Task: estimate the r²SCAN result for the Y-Fe-Ga compound YFeGa in P4/nmm ((110) biaxial strain, ε = +1%).
Answer: strain normal to the (110) plane -0.429 %

Q: What does MACE-MPA-0 (machine-learned potential) give for the Zr-Nb-Mo-Al compound ZrNb3Mo3Al in R3?
A: The formation energy is -0.03 eV per atom.

Q: What does GGA-PBEsol give for Cu2PbS2Te in Imm2 (under 1.5 GPa)?
A: The density of states within about 0.2 eV of the Fermi level is 0.708 states/eV per atom.

Q: What does HSE give for In5AlAs2P4 in P1 ((010) biaxial strain, ε = -0.5%)?
A: The volume is 25.4 Å³ per atom.

Q: What does SOGGA11 give for the iron nickel germanide Fe5Ni6Ge in Immm?
A: The magnetic moment is 1.29 μB per atom.

Q: What does HSE give for the silver gold selenide Ag3AuSe6 in P-1?
A: The computed band gap is 0.00 eV.

Q: What does PET-OMat-S (machine-learned potential) give for the lutetium aluminum hydride LuAlH6 in R-3m?
A: The volume is 8.0 Å³ per atom.

Q: What does GGA-PBEsol give for BaIn4P2 in C2/m?
A: The formation energy is -0.27 eV per atom.

Q: What does r2SCAN+D3(BJ) give for C6H3F3 in C2/c (under 6 GPa)?
A: The computed smallest direct gap is 4.520 eV.

Task: estimate the PET-OMat-S (machine-learned potential) result for the strontium nickel oxide SrNi2O3 in Cmmm.
Answer: bulk modulus 83 GPa

Q: What does HSE give for HfTa6P4 in P-6m2?
A: The formation energy is -0.85 eV per atom.

Q: What does DFT-LDA give for Sb3Te4 in R-3m (under 4.5 GPa)?
A: The density of states within about 0.2 eV of the Fermi level is 0.466 states/eV per atom.

Task: estimate the r²SCAN result for the Fe-Pt-Ni compound FePtNi4 in C2/m (applied [001]–[010] shear of +3.6%).
Answer: density of states within about 0.2 eV of the Fermi level 0.642 states/eV per atom, spin polarisation near the Fermi level -55.91 % and largest spin moment on one atom 3.146 μB

Task: estimate the r2SCAN-L result for the lithium gallium selenide LiGaSe2 in I-42d (at the lattice parameters of LiAlSe2).
Answer: computed band gap 2.50 eV
Measurements on unstrained LiGaSe2 (I-42d) find a band gap of 3.3 eV (powder, diffuse reflectance).

Task: estimate the LAK result for the cesium strontium hydride CsSrH3 in Pm-3m.
Answer: volume 23.1 Å³ per atom

Q: What does HSE give for the Ta-V-Ni compound Ta3VNi2 in Fmm2?
A: The formation energy is -0.13 eV per atom.

Q: What does GGA-PBEsol give for Au in Fm-3m (under uniaxial strain of +1.2% in the [110] direction) (remark: doubtful: the k-mesh, or the interpolation on it, may be too coarse)?
A: The energy relative to the unstrained cell is -0.760 meV/atom and the uniaxial stress, positive in tension is -0.414 GPa.

Task: estimate the HSE result for K2TiBr6 in I4/m.
Answer: computed smallest direct gap 2.833 eV and median energy of the optical transitions 8.146 eV

Q: What does r²SCAN give for NaSrZrBiO6 in F-43m?
A: The lattice constant a is 8.266 Å, the density is 5.960 g/cm³ and the mean distance to the nearest neighbour is 2.236 Å.

Task: estimate the rVV10 result for C7H9N in Fdd2.
Answer: formation energy -0.14 eV per atom

Task: estimate the GGA-PBEsol result for ordered CdS0.25Te0.75 in P3m1.
Answer: density 5.633 g/cm³, mean distance to the nearest neighbour 2.704 Å, lattice constant a 4.480 Å, lattice constant c 14.66 Å and mean distance from the Cd site to its 4 nearest neighbours 2.750 Å

Task: estimate the HSE06+D3 result for C18H4Cl4As4S4 in P-1 (remark: doubtful: the cells may differ in a second way, such as a distortion that only some of them made, so their differences needn't come from the stated change).
Answer: computed band gap 1.56 eV

Task: estimate the HSE result for the beryllium selenide BeSe2 in Pnnm (under 6 GPa).
Answer: volume 16.3 Å³ per atom

Task: estimate the GGA-PBEsol result for K2H4CoS2O10 in P-1.
Answer: magnetic moment 0.16 μB per atom